DFT results

GLLB-SC gives zinc-blende boron phosphide (F-43m) (under biaxial strain of -3% in the (110) plane, other dimensions fixed) a calculated direct gap Eg,dir of 3.708 eV. Measurements on BP (F-43m) find a smallest direct gap of 4.25 eV (film, photo- and electroreflectance). WC predicts that Ga2B2P3Sb (R3m) has a calculated direct gap Eg,dir of 0.540 eV.